{"compound": "Ga2AlAs3", "space_group": "I-4m2", "method": "PET-MAD-S 1.6 (machine-learned potential)", "atomic volume [A^3/atom]": 22.9}
{"compound": "HfSe2", "space_group": "P21/c", "method": "r2SCAN", "atomic volume [A^3/atom]": 23.3}
{"compound": "ordered W0.5Mo0.5Te2", "space_group": "Cm", "method": "r²SCAN+rVV10", "atomic volume [A^3/atom]": 25.9}
{"compound": "C14 W2Ni3Si", "method": "SevenNet-l3i5 (machine-learned potential)", "atomic volume [A^3/atom]": 12.3}
{"compound": "In2AsN", "space_group": "P-4m2", "method": "SevenNet-l3i5 (machine-learned potential)", "atomic volume [A^3/atom]": 21.5}
{"compound": "beta-tellurium dioxide", "space_group": "Pbca", "method": "PBE+D3(BJ)", "atomic volume [A^3/atom]": 15.2, "experimental value": "volume 15.36 Å³/atom (diffraction)"}
{"compound": "HgMgZn2S2Se2", "space_group": "Ima2", "method": "PBEsol", "atomic volume [A^3/atom]": 23.1}
{"compound": "PtCdAl2", "space_group": "P-3m1", "method": "PBEsol", "atomic volume [A^3/atom]": 19.7}
{"compound": "Cu", "space_group": "Fm-3m", "method": "r2SCAN", "atomic volume [A^3/atom]": 11.4, "experimental value": "volume 11.81 Å³/atom (diffraction)"}
{"compound": "Cd4Se3S", "space_group": "P-43m", "method": "PET-OMAD-S+D3(BJ) (machine-learned potential)", "atomic volume [A^3/atom]": 26.4}
{"compound": "hexagonal ferrous selenide", "space_group": "P6_3/mmc", "method": "PBE", "atomic volume [A^3/atom]": 15.9, "experimental value": "volume 17.02 Å³/atom (diffraction)"}
{"compound": "lonsdaleite (carbon)", "space_group": "P6_3/mmc", "method": "PET-MAD-S 1.6+D3(BJ) (machine-learned potential)", "atomic volume [A^3/atom]": 5.6, "experimental value": "volume 5.56 Å³/atom (diffraction)"}